{"compound": "Pd4Au3Al", "space_group": "#139", "method": "EAM (force field)", "remark": "doubtful: it relaxed to a cell whose proportions differ from the given one's by over 8%", "elastic stiffness c44 [GPa]": 53.21, "ν_H": 0.391, "polycrystalline longitudinal elastic wave velocity v_l [km/s]": 3.923, "polycrystalline transverse sound velocity [km/s]": 1.659, "Θ_D (elastic) [K]": 222.5}
{"compound": "Zr4CN", "space_group": "#109", "method": "PET-OMat-S (machine-learned potential)", "elastic stiffness c44 [GPa]": 90.27, "ν_H": 0.277, "polycrystalline longitudinal elastic wave velocity v_l [km/s]": 6.501, "polycrystalline transverse sound velocity [km/s]": 3.612, "Θ_D (elastic) [K]": 468.9}
{"compound": "Ni3CuAl3", "space_group": "R3m", "method": "EAM (force field)", "remark": "doubtful: it relaxed to a cell whose proportions differ from the given one's by over 8%", "elastic stiffness c44 [GPa]": 30.23, "ν_H": 0.306, "polycrystalline longitudinal elastic wave velocity v_l [km/s]": 4.380, "polycrystalline transverse sound velocity [km/s]": 2.314, "Θ_D (elastic) [K]": 324.0}
{"compound": "Mn3FeNi2", "space_group": "#123", "method": "PET-OMat-S (machine-learned potential)", "elastic stiffness c44 [GPa]": 95.00, "ν_H": 0.308}
{"compound": "La4Ag3Cu", "space_group": "P4/mmm", "method": "PET-OMAD-S (machine-learned potential)", "elastic stiffness c44 [GPa]": 19.25, "ν_H": 0.411, "polycrystalline longitudinal elastic wave velocity v_l [km/s]": 3.059, "polycrystalline transverse sound velocity [km/s]": 1.187, "Θ_D (elastic) [K]": 135.9}
{"compound": "NiSi", "space_group": "Pmmn", "method": "SevenNet-0 (machine-learned potential)", "remark": "doubtful: it relaxed to a cell whose proportions differ from the given one's by over 8%", "elastic stiffness c44 [GPa]": 52.55, "ν_H": 0.412, "polycrystalline longitudinal elastic wave velocity v_l [km/s]": 5.874, "polycrystalline transverse sound velocity [km/s]": 2.276, "Θ_D (elastic) [K]": 338.6, "experimental value": "NiSi (Pnma): Debye temperature 497 K (single crystal, calorimetric, T^3 term of the low-temperature specific heat)"}
{"compound": "Ba3La2Y2O9", "space_group": "#146", "method": "SevenNet-l3i5 (machine-learned potential)", "elastic stiffness c44 [GPa]": 30.88, "frequency of the highest optical mode at Γ in the computed cell [cm^-1]": 605.0, "Ba3Y4O9–Ba3La4O9 mixing energy (R3 endmembers as reference) [meV/atom]": -4.253, "ν_H": 0.308, "polycrystalline longitudinal elastic wave velocity v_l [km/s]": 5.097, "polycrystalline transverse sound velocity [km/s]": 2.686}
{"compound": "InGeGaTe3", "space_group": "#156", "method": "MACE-MPA-0 (machine-learned potential)", "elastic stiffness c44 [GPa]": 24.46, "ν_H": 0.293, "polycrystalline longitudinal elastic wave velocity v_l [km/s]": 3.317, "polycrystalline transverse sound velocity [km/s]": 1.794, "Θ_D (elastic) [K]": 196.1}
{"compound": "RbMoTeO6", "space_group": "P312", "method": "PET-MAD-S 1.6 (machine-learned potential)", "elastic stiffness c44 [GPa]": 12.26, "ν_H": 0.327, "polycrystalline longitudinal elastic wave velocity v_l [km/s]": 4.221, "polycrystalline transverse sound velocity [km/s]": 2.139, "Θ_D (elastic) [K]": 277.2}
{"compound": "NbWMo2", "space_group": "#216", "method": "PBEsol", "elastic stiffness c44 [GPa]": 97.29, "ν_H": 0.309, "polycrystalline longitudinal elastic wave velocity v_l [km/s]": 5.857, "polycrystalline transverse sound velocity [km/s]": 3.078, "Θ_D (elastic) [K]": 407.6}
{"compound": "LaAlS3", "space_group": "#167", "method": "r²SCAN", "remark": "doubtful: the cell is unstable against strain in DFT", "elastic stiffness c44 [GPa]": 19.29, "ν_H": 0.372, "polycrystalline longitudinal elastic wave velocity v_l [km/s]": 5.327, "polycrystalline transverse sound velocity [km/s]": 2.408, "Θ_D (elastic) [K]": 295.5}
{"compound": "Co5Al", "space_group": "#189", "method": "r²SCAN", "remark": "doubtful", "elastic stiffness c44 [GPa]": 72.59, "ν_H": 0.327, "polycrystalline longitudinal elastic wave velocity v_l [km/s]": 6.174, "polycrystalline transverse sound velocity [km/s]": 3.132, "Θ_D (elastic) [K]": 468.6}